{"compound": "HgZn5Se2Te4", "space_group": "P3m1", "method": "PET-OMat-S (machine-learned potential)", "remark": "without LO-TO splitting", "highest-frequency Γ mode without LO–TO splitting [cm⁻¹]": 213}
{"compound": "GaAl2", "space_group": "P-3m1", "system": "+2.4% biaxial strain in the (0001) plane, other dimensions held", "method": "LDA", "remark": "without LO-TO splitting", "highest-frequency Γ mode without LO–TO splitting [cm⁻¹]": 253}
{"compound": "Ga2CS", "space_group": "R3m", "system": "+2% uniaxial deformation along [0001], cell otherwise fixed", "method": "PET-OMat-S (machine-learned potential)", "remark": "without LO-TO splitting", "highest-frequency Γ mode without LO–TO splitting [cm⁻¹]": 572}
{"compound": "SnMoN2Br2", "space_group": "P-6m2", "method": "MACE-MPA-0 (machine-learned potential)", "remark": "without LO-TO splitting", "highest-frequency Γ mode without LO–TO splitting [cm⁻¹]": 570}
{"compound": "LiAlTaP3", "space_group": "Ama2", "method": "PET-MAD-S 1.6 (machine-learned potential)", "remark": "without LO-TO splitting", "highest-frequency Γ mode without LO–TO splitting [cm⁻¹]": 423}
{"compound": "copper aluminum ditelluride", "space_group": "R-3m", "method": "PBE", "remark": "without LO-TO splitting", "highest-frequency Γ mode without LO–TO splitting [cm⁻¹]": 257}
{"compound": "ordered In0.5Ga0.5P0.5Sb0.5", "space_group": "Pmm2", "method": "PBEsol", "remark": "without LO-TO splitting", "highest-frequency Γ mode without LO–TO splitting [cm⁻¹]": 305}
{"compound": "delafossite copper indium oxide", "space_group": "R-3m", "system": "(0001) in-plane biaxial strain of +2.25%", "method": "PW91", "remark": "without LO-TO splitting", "highest-frequency Γ mode without LO–TO splitting [cm⁻¹]": 621, "lab value": "unstrained CuInO2 (3-layer polytype, R-3m): highest zone-centre phonon 678 cm⁻¹ (powder, Raman)"}
{"compound": "ordered Ge0.625Si0.375", "space_group": "P3m1", "method": "Tersoff (force field)", "remark": "without LO-TO splitting", "highest-frequency Γ mode without LO–TO splitting [cm⁻¹]": 500}
{"compound": "RhCuAl2", "space_group": "P4/mmm", "system": "(001) in-plane biaxial strain of +2%", "method": "PET-OMAD-S (machine-learned potential)", "remark": "without LO-TO splitting", "highest-frequency Γ mode without LO–TO splitting [cm⁻¹]": 369}
{"compound": "ordered AlTe0.25Se0.25S0.5", "space_group": "P3m1", "system": "+1.5% biaxial strain in (0001), no Poisson relaxation", "method": "SevenNet-l3i5+D3(BJ) (machine-learned potential)", "remark": "without LO-TO splitting", "highest-frequency Γ mode without LO–TO splitting [cm⁻¹]": 512}
{"compound": "Fe4Pt", "space_group": "I4/mmm", "method": "EAM (force field)", "remark": "without LO-TO splitting", "highest-frequency Γ mode without LO–TO splitting [cm⁻¹]": 292}